Calculated properties

crystal	space group	theory	remark	result	experiment
InScGaB$_2$N$_5$	Cm	r2SCAN meta-GGA	-	energy of formation -0.64 eV per atom	-
NaLi$_2$ScP$_2$	P$\bar{3}$m1	PET-OMat-S (machine-learned potential)	-	volume 17.0 Å³ per atom	-
TaW2MoN4	Amm2	r²SCAN+SOC	-	volume 10.3 Å³ per atom	-
Rb$_2$LuAgCl$_6$	Fm$\bar{3}$m	SCAN0	-	calculated smallest direct gap 6.720 eV	-
RuSi	P4/nmm	DFT (PBEsol)	-	calculated band gap 0.00 eV	RuSi (P213): band gap 0.31 eV (activated resistivity)
BaTiN2	#122	r²SCAN+SOC	-	mean electron mass 1.55 electron masses	-
NiAgGaAl	F-43m	SevenNet-l3i5 (machine-learned potential)	-	lowest optical phonon at the zone centre (negative if imaginary) 103.5 cm⁻¹	-
Ba$_2$ZrTaO$_6$	P4/mmm	MACE-MPA-0 (machine-learned potential)	-	shear modulus (Hill average) 75.39 GPa; Young's modulus (Hill average) 193.6 GPa; elastic constant C11 244.9 GPa; elastic constant C12 112.8 GPa; elastic constant C13 88.05 GPa; elastic constant C33 275.5 GPa	-
Ti$_2$PtPd	Cmmm	PET-MAD-S 1.6 (machine-learned potential)	without LO-TO splitting	top optical phonon 254 cm⁻¹	-
ordered Mg$_{0.5}$Cd$_{0.5}$SiAs$_2$	I$\bar{4}$	HLE16	-	mean electron mass 0.12 electron masses	-
Hf4AgCu	P4/mmm	DFT (PBEsol)	-	volume 19.0 Å³ per atom	-
spinel CdIn$_2$O$_4$	-	PET-OMat-S (machine-learned potential)	-	volume 14.5 Å³ per atom	volume 13.75 Å³/atom (diffraction)